| Crystal | Space group | Functional | Remark | Theoretical band gap [eV] | measured |
|---|---|---|---|---|---|
| Rb2NaNbF6 | I4/mmm | HSE06 | - | 2.20 | - |
| ZnTlLiO$_{3}$ | #20 | DD-RSH-CAM with spin-orbit coupling | - | 2.60 | - |
| Pb2OIF | Cmme | vdW-DF3-opt2 | - | 2.09 | - |
| NiTi$_{7}$V$_{7}$O$_{28}$P | #1 | HSE06 | - | 2.80 | - |
| CaGa2Si2 | P-3m1 | r2SCAN | - | 0.00 | - |
| SnCdLi$_{2}$S$_{4}$ | #5 | r2SCAN+rVV10 | - | 2.22 | SnCdLi2S4 (Pmn21): band gap 3.26 eV (powder, diffuse reflectance) |
| SnAlZr$_{6}$ | #187 | r2SCAN | - | 0.00 | - |
| Li2Sr3Al2ON4 | P21/c | HSE06 | - | 3.42 | - |
| ScSbSe$_{3}$ | #15 | G0W0 with spin-orbit coupling | - | 1.64 | - |
| CuY$_{2}$RbS$_{4}$ | #63 | HSE06 | - | 1.98 | - |
| GdIn7TeSe19 | P21 | HSE06 | - | 1.74 | - |
| NbTaTi$_{4}$O$_{13}$ | #10 | HSE06 | - | 3.60 | - |
| Al$_{8}$CuY$_{23}$O$_{48}$ | #1 | HSE06 | - | 2.31 | - |
| Mg$_{15}$CaGe$_{16}$AsN$_{31}$ | #1 | r2SCAN | - | 2.53 | - |
| TcTa$_{6}$GaLa$_{8}$O$_{32}$ | #1 | r2SCANh | - | 2.17 | - |
| Hg$_{2}$H$_{3}$F$_{3}$O$_{2}$ | #4 | r2SCAN+rVV10 | - | 1.82 | - |
| Nb$_{3}$Cs$_{2}$Sb$_{3}$ | #187 | HSE06 | - | 0.00 | - |
| GaMo3Te3 | P-3 | r2SCAN+rVV10 | - | 0.10 | - |
| chalcopyrite Ga$_{0.5}$Al$_{0.5}$N | - | HSE06 | - | 4.23 | - |
| GdHO | #129 | HSE06 | - | 2.70 | - |
| Y7BeIr16O48 | P31m | HSE06 | - | 0.30 | - |
| Sr3CdO4 | I-43m | HSE06 | - | 3.66 | - |
| Tb6PtBr10 | P-1 | HSE06 | 4f levels left out | 1.07 | - |
| NaSrCu2ScTiS6 | P21 | r2SCAN+rVV10 | - | 0.42 | - |